First-principles data

Crystal; Space group; Case; Functional; Result; measured
SnSi₂O₆; C2/c; -; DFT-HSE06; calculated lowest direct bandgap 5.31 eV; -
SnBaLi₂Se₄ (110) surface; I4̄2m; -; DFT-r2SCAN; surface energy γ 0.5 J m⁻²; -
Ti₇C₆N (32̄1̄2) surface; R3̄; slab: large; DFT-r2SCAN; E_ads(H) from r2SCAN -0.38 eV; -
AlRuO4; P21/c; -; DFT-r2SCAN; "largest local moment 1.40 μ_B; spontaneous magnetization 0.00 T; energy gain of the FM state over the most stable alternative spin configuration -166 meV per magnetic atom"; -
ScNbO4; Cmcm; -; DFT-r2SCAN; "crystal density 3.94 g/cc; energy relative to the most stable decomposition products 139 meV per atom; cohesive energy of the solid 6.86 eV atom⁻¹"; -
GaS; R3̄m; -; DFT-HSE06; "calculated lowest direct bandgap 2.68 eV; calculated energy gap including spin-orbit interaction 2.67 eV"; GaS (3-layer polytype, R-3m): band gap 2.55 eV (film, room-temperature photoluminescence)
Sr₅Ge₂ (100) surface; C2/c; -; DFT-r2SCAN; adsorption energy of intact CH₄ (r²SCAN) -0.10 eV; -
VAl₂O₄; P4̄m2; -; r2SCAN+U; "largest local moment 2.09 μ_B; spontaneous magnetization 0.00 T; energy gain of the FM state over the most stable alternative spin configuration -329 meV per magnetic atom"; -
OsBeSi; Pnma; -; DFT-r2SCAN; bulk modulus B 247 GPa; -
TaPaGa₂Ca₄O₁₂; P1̄; -; DFT-r2SCAN; volume per atom 12 Å³ per atom; -
Pt₂As; P6₃/mmc; -; DFT-r2SCAN; volume per atom 17 Å³ per atom; -
ThSc₁₄N₁₅; I4/m; -; DFT-r2SCAN; "γ (most stable face and termination) 0.92 J m⁻²; electron work function for the energetically most favorable surface orientation and termination 1.85 eV"; -